DFT results

Mo4CoP [I422, #97], in the Ta4CoP lattice
functional: PBEsol+DMFT
calculated bandgap: 0.00 eV

MnGaSn [I4mm, #107]
functional: MACE-MPA-0 (machine-learned potential)
remark: not the ground state; doubtful: it relaxed to a cell whose proportions differ from the given one's by over 8%; without LO-TO splitting
highest phonon wavenumber at q = 0 (without LO–TO splitting): 146 cm^-1

orthorhombic Bi2S3, -2.4% uniaxial deformation along [001]
functional: r²SCAN+D3(BJ)-ATM
atomic volume: 25.0 Å^3/atom
experiment: unstrained Bi2S3 (Pnma): volume 25.35 Å³/atom (diffraction)

MgPb3Sn2Te6 [C2/m, #12], under an applied pressure of 4 GPa
functional: HSE06
lattice constant a: 19.16 Å
cell parameter along the b axis: 4.387 Å
lattice parameter c: 8.806 Å
density: 7.616 g/cm3
mean nearest-neighbour distance: 3.041 Å

InGa3Al2Sb6 [C222, #21]
functional: optB88-vdW
calculated bandgap: 0.24 eV

Cr2FeAl [Pmmm, #47], +2.4% isotropic strain within the (001) plane
functional: PBEsol+DMFT
largest lasting magnetic moment of any d shell in the paramagnetic regime: 0.712 Bohr magnetons
largest instantaneous d-shell magnetic moment: 2.136 Bohr magnetons
quasiparticle mass renormalisation: 1.770

Mg2Sc2Ni [I4/mmm], +1% biaxial strain in the (001) plane
functional: MACE-MPA-0 (machine-learned potential)
strain energy Es: 1.140 meV per atom
average of the two in-plane principal stresses (tension taken as positive): 0.892 GPa

ScLu2AlO6 [C2/m]
functional: GGA-PBEsol
atomic volume: 11.0 Å^3/atom

Ca2ZnNAs [P2_1/m, #11]
functional: PBEsol+D3(BJ)
calculated bandgap: 0.64 eV

Ni2AuGa [P4/mmm, #123]
functional: r²SCAN
lattice constant a: 3.804 Å
lattice parameter c: 3.572 Å
density: 12.34 g/cm3
mean nearest-neighbour distance: 2.609 Å
minimum first-shell coordination distance d_min of Ga: 2.609 Å
d_max from Ga to its first coordination shell: 2.690 Å

cubic ReO3, +0.5% uniaxial deformation along [111]
functional: r²SCAN
phonon-induced electrical resistivity parallel to the basal plane at 300 K: 6.029 μΩ·cm
ρc (phonon-limited, 300 K): 5.936 μΩ·cm
electron-phonon coupling constant λ: 0.233
electron mean free path at 300 K: 22.80 nm
experiment: unstrained ReO3 (Pm-3m): resistivity 10 μΩ cm (300 K)

BaBiO2I [I4mm, #107], +6.75% shear deformation between [100] and [001]
functional: GGA-PBEsol
strain energy Es: 5.181 meV per atom
shearing stress (τ): 1.020 GPa